Simulation summary

With PBEsol, we obtain for the hexagonal diamond Si(11-20) surface [P63/mmc] (H-capped slab of thickness 9.6 Å) a VBM depth below vacuum of 4.73 eV. With PBEsol, we obtain for the (11-20) surface of B2NP [R3m] (7.2 Å film) a VBM depth below vacuum of 5.03 eV. Calculations on the C_P defect (next to 2 Al, 1 Ga and 1 P) in AlGa2P3 [C2/m] (8.33% C doping) with PBE yield an a of 19.87 Å, a cell length b of 3.794 Å, a c lattice constant of 6.815 Å, an avg. dopant–NN distance (4 neighbors) of 2.006 Å and a volumetric strain based on volume per atom of -4.554 %. Experimentally, NbLiO3 (R3c) has a volume of 10.63 Å³/atom (293 K, diffraction). Calculations on ferroelectric NbLiO3 with PBE yield a volume of 10.9 Å^3/atom. With PBE, we obtain for the Ti_Hf^× defect in ordered Hf0.5Ti0.5S2 [Pc] (24 atoms/cell) a calculated widest gap in the density of states around EF of 0.532 eV and a calculated energy gap between occupied and unoccupied states of 0.532 eV. Calculations on Hf2ZrS6 [C2/m] with vdW-DF-C09 yield a volume of 21.4 Å^3/atom. Calculations on NbHfO4 [P4/mmm] with PBE yield a volume of 10.7 Å^3/atom. Calculations on the V_Mo^× defect in MoWGe2Si2 [P4mm] (pure-element reservoirs, 24-atom supercell) with PET-OMAD-S (machine-learned potential) yield an E_f of 3.40 eV. With PBE, we obtain for Cd substituting for Ga in InGaZnO4 [R3m] (1 in 4) (remark: doubtful) a cell spin magnetic moment of 0.972 μB. With PBE, we obtain for a sheet of Hf2Sn2Se3S5 [Cm] (1 layer) (remark: doubtful) a VBM depth below vacuum of 6.47 eV. Calculations on In2Al2As3Sb [Pm] with PBEsol (remark: doubtful) yield a θD^el of 265.9 K. With vdW-DF2, we obtain for the ordered Hf0.5Zr0.5O2(001) surface [P21/c] (8.0 Å thick layer) a calculated Eg of 3.17 eV. In the lab, the (110) surface of ZnS (F-43m) shows an ionisation energy of 7.5 eV ((110) face, photoemission). Calculations on the cubic ZnS(110) surface (7.7 Å thick layer) with revPBE+D3 yield a VBM depth below vacuum of 6.02 eV. With PBE, we obtain for ordered In0.25Al0.25Ga0.5 [Pmmm] a volume of 20.5 Å^3/atom. Calculations on the V_Si^× defect (next to 3 Ge and 1 Si) in ordered Si0.5Ge0.375Sn0.125 [P3m1] (32 atoms/cell) with PBE yield an electronic density of states near the Fermi level (within about 0.4 eV) of 0.162 states/eV per atom. Calculations on the MoW2Si6(100) surface [C2/m] (3.9 Å thick layer) with r2SCAN yield an average nearest-neighbor distance of 2.426 Å, a separation of the film's two opposite outermost atomic planes of 2.788 Å and a shortest nearest-neighbor distance of 2.295 Å. With PBEsol, we obtain for CaSrSbI [P4/mmm] an a of 4.668 Å, a c lattice constant of 6.326 Å, a ρ of 4.533 g/cm^3, an average nearest-neighbor distance of 3.163 Å and a shortest nearest-neighbor distance of 3.163 Å. In experiments on AlP (F-43m), the band gap is 2.41 eV (zincblende, 298 K, indirect). With GW (G0W0 from PBE), we obtain for cubic AlP a calculated Eg of 2.28 eV. With Stillinger-Weber (force field), we obtain for Hg2Cd4Se5S [P3m1] a C44 of 24.77 GPa, a highest zone-center phonon frequency of the computed cell of 356.8 1/cm, a mixing energy relative to Cd2HgS3 and Cd2HgSe3 in the P3m1 structure of 5.530 meV per atom, a Hill-averaged Poisson ratio of 0.282, a polycrystalline longitudinal sound velocity of 3.751 km/s and an aggregate shear-wave velocity VS of 2.067 km/s. With PBE, we obtain for the (001) surface of IrPt4 [I4/m] (3.9 Å film) a vacuum work function of 5.75 eV. Calculations on Mg2LiNaF6 [Amm2] with PBEsol yield a calculated Eg of 6.91 eV. With PBEsol, we obtain for the Se_Sb^× defect (3-fold site) in a sheet of Bi2Sb2Se3Te3 (pure-element reservoirs, 20-atom supercell) an E_f of 1.24 eV. Calculations on the GaCuPCl(11-20) surface [R3m] (3.9 Å thick layer) with RPBE yield a calculated smallest direct gap of 2.264 eV. With PBEsol, we obtain for HgCd2Mg2SSe4 [Pm] a ΔEf of -0.76 eV per atom. Calculations on the Ga_Si defect in TaTiSi2 [P-6m2] (1-in-18 replacement) with r2SCAN yield an a of 2.929 Å, a c lattice constant of 8.316 Å, an avg. dopant–NN distance (12 neighbors) of 2.809 Å and a volumetric strain based on volume per atom of 0.425 %. Calculations on AlGaB2N4 [P3m1] with LDA yield an a of 2.839 Å and a c lattice constant of 9.409 Å. With PBEsol, we obtain for the VZrC2(11-20) surface [R-3m] (9.3 Å thick layer) an electronic density of states near the Fermi level (within about 0.2 eV) of 0.473 states/eV per atom. Calculations on ScMg3 [Pm-3m] with revPBE yield an electronic density of states near the Fermi level (within about 0.2 eV) of 0.887 states/eV per atom and an avg. Fermi velocity vF of 4.394 10⁵ m/s. Calculations on Cu2ZnCdMg2O6 [Cm] with MACE-MPA-0 (machine-learned potential) yield an aggregate shear-wave velocity VS of 2.323 km/s and a θD^el of 333.9 K. With PBEsol, we obtain for a thin (0001)-oriented layer of Ag (~7 Å thick) an electronic density of states near the Fermi level (within about 0.2 eV) of 0.299 states/eV per atom. With SevenNet-l3i5+D3(BJ) (machine-learned potential), we obtain for RbAlHf2S5O [Amm2] a compression modulus of 74 GPa. With PBE, we obtain for Al3PdNi2Y3 [P-6] a ρ of 5.586 g/cm^3, an average nearest-neighbor distance of 2.708 Å, an a of 7.065 Å, a c lattice constant of 3.930 Å, a mean nearest-neighbour (NN) distance of palladium for a coordination number of 9 of 2.893 Å and a mean nearest-neighbour (NN) distance of nickel for a coordination number of 9 of 2.753 Å.